First-principles data

Ag2ScBO4 (space group I-4) by SevenNet-0 (machine-learned potential) -> formation energy -1.81 eV/atom
Cs5AuO2Te (space group P4/mmm) by LAK (remark: doubtful) -> directionally averaged hole effective mass (harmonic mean) 1.968 mₑ
In7PAs6 (space group R3m), -2% uniaxial strain along [11-20] by PBEsol -> frequency of the lowest Γ-point optical mode (negative values denote imaginary frequencies) 24.07 cm^-1
Cr3Si-type Nb3Sb, at 8 GPa by r2SCAN -> bulk elastic modulus 215 GPa
Ca3Sn2PbTe6 (space group C2/m) by r2SCAN (remark: without LO-TO splitting) -> highest Γ-point phonon frequency 162 cm^-1
Cd5PbS4Se2 (space group P3m1) by PET-OMAD-S+D3(BJ) (machine-learned potential) (remark: without LO-TO splitting) -> highest Γ-point phonon frequency 307 cm^-1
SrMgAgSi2 (space group I-4m2) by r2SCAN -> density of states N(E) averaged over approximately EF ± 0.2 eV 0.208 states/eV per atom, direction-averaged ωp 4.300 eV, ab-plane unscreened plasma frequency 4.432 eV, free-carrier plasma energy in the c direction 4.023 eV, product of resistivity and electron mean free path, averaged over directions 22.82 10⁻¹⁶ Ω m², bulk resistivity × MFP, basal plane 22.42 10⁻¹⁶ Ω m²
ScInGa2N4 (space group P3m1) by PET-OMat-S (machine-learned potential) -> mean κ_lat (T = 300 K) 42.28 W/mK, 300 K lattice thermal conductivity (LTC) transverse to the c axis 51.82 W/mK, c-axis lattice thermal conductivity at 300 K 23.20 W/mK, average κL at 300 K (isotopically pure) 43.71 W/mK
InAuSb2 (space group P3m1) by LDA -> average volume per atom 30.2 A^3/atom
As2O3 (space group Pnma) by PET-OMat-S+D3(BJ) (machine-learned potential) -> average volume per atom 13.9 A^3/atom; vs measured: As2O3 (P21/c): volume 15.41 Å³/atom (diffraction)
Ti3Au (space group P4/mmm), -1% biaxial strain in the (001) plane by PBEsol (remark: without LO-TO splitting) -> highest Γ-point phonon frequency 277 cm^-1
WNbSi2 (space group P4mm) by HSE06 -> calculated band-gap energy 0.00 eV